First-principles data

Formula; Symmetry; Case; experiment; Method; Remark; Result
ordered SnBr0.5I1.5; #156; -; -; GW (G0W0 from PBE); -; computed minimum vertical band gap 2.494 eV
ordered Ba0.5Ca0.5Si2; #20; biaxially strained by +0.75% in the (010) plane; -; DFT (PBEsol); -; V/N 23 Å^3/atom
Ca2TiSnO6; #38; -; -; MACE-MPA-0 (machine-learned potential); without LO-TO splitting; ω_max(Γ) 765 1/cm
AgIn; #123; -; -; DFT (PBEsol); -; V/N 20 Å^3/atom
ordered Zr0.5Ti0.5Si; #31; biaxially strained by -1% in the (010) plane; -; DFT (PBE); -; V/N 16 Å^3/atom
ordered Li0.8Na0.2F; #139; -; -; SevenNet-l3i5 (machine-learned potential); -; lowest q = 0 optical phonon frequency ν_opt (minus sign if imaginary) 100.8 1/cm
Pd5TlAs; P4/mmm; -; a = 4.001, c = 7.043 Å (powder XRD); DFT (r2SCAN); -; "lattice parameter along the a axis 4.037 Å; c 7.116 Å; ρ 11.62 g/cc; mean distance to the closest neighbouring atom 2.600 Å; minimum distance from Pd to its nearest neighbors 2.499 Å; longest Pd–neighbour distance in the first coordination sphere 2.902 Å"
ordered Sn0.5Ge0.5O2; #31; -; -; DFT (LDA); -; directionally averaged hole effective mass (harmonic mean) 1.380 mₑ